Calculated properties

Sb2S3 (antimony trisulfide) in C2/m, No. 12 | DFT (LDA) | computed VBM–CBM gap: 0.9 eV [observed: Sb2S3 (orthorhombic, Pnma): band gap 1.72 eV (298 K, direct)]
Zn4HgSe4Te in Imm2, No. 44, under biaxial strain of -1.2% in the (001) plane | PET-OMAD-S (machine-learned potential) | volume per atom: 24 Å³/atom
nitratine (NaNO3) in R-3c, -0.75% biaxial strain in the (0001) plane | DFT-PBE | volume per atom: 13 Å³/atom [observed: unstrained NaNO3 (R-3c): volume 12.48 Å³/atom (293 K, diffraction)]
TaVSe4 in P-6m2, No. 187, under biaxial strain of -0.8% in the (0001) plane | PBE+rVV10L | near-Fermi-level density of states (DOS, window half-width ≈ 0.2 eV): 0.638 states/eV per atom | spin polarization near the Fermi level: -21.68 % | maximum local spin moment: 0.833 Bohr magnetons
TiZr2HfO8 in Cm, No. 8 | WC | me*: 0.88 mₑ
MoW in Cmmm, No. 65, under biaxial strain of -3.6% in the (001) plane | EAM (force field) | ΔE vs. the undeformed cell: 72.42 meV atom⁻¹ | mean in-plane normal stress in the tension-positive convention: -21.59 GPa
Cu2Au in I4/mmm, No. 139 | DFT (LDA) | near-Fermi-level density of states (DOS, window half-width ≈ 0.2 eV): 0.299 states/eV per atom | mean Fermi velocity ⟨vF⟩: 10.40 10⁵ m/s
PdCo in Pm-3m, No. 221 | DFT-PBEsol | volume per atom: 13 Å³/atom
VTaSi4 in P2, No. 3, under biaxial strain of +1% in the (100) plane | DFT (LDA) | volume per atom: 13 Å³/atom
TlBiSe2 (thallium bismuth selenide) in R-3m, No. 166 | DFT-PBE | volume per atom: 31 Å³/atom
Ru6MoW in P-6m2, No. 187, +2% biaxial strain in (0001), no Poisson relaxation | DFT-PBEsol | near-Fermi-level density of states (DOS, window half-width ≈ 0.2 eV): 1.065 states/eV per atom | ΔE vs. the undeformed cell: 24.89 meV atom⁻¹ | mean in-plane normal stress in the tension-positive convention: 13.96 GPa
BiNbO4 (bismuth niobate) in P-4m2, No. 115 | MACE-MPA-0+D3(BJ) (machine-learned potential) | volume per atom: 12 Å³/atom [observed: BiNbO4 (P-1): volume 13.55 Å³/atom (diffraction)]
FeMnIn2O6 in P-6m2, No. 187 | PET-OMat-S (machine-learned potential) (remark: without LO-TO splitting) | highest phonon wavenumber at q = 0 (without LO–TO splitting): 655 cm-1
NiCoRuTi in F-43m, No. 216 | PBE+rVV10L | total magnetic moment per atom: 0.7 μB per atom
Cd2CaS3 in Cmmm, No. 65 | PET-OMat-S (machine-learned potential) | volume per atom: 25 Å³/atom
Ba2AlNbO6 in Fm-3m | AM05 (remark: without LO-TO splitting) | highest phonon wavenumber at q = 0 (without LO–TO splitting): 758 cm-1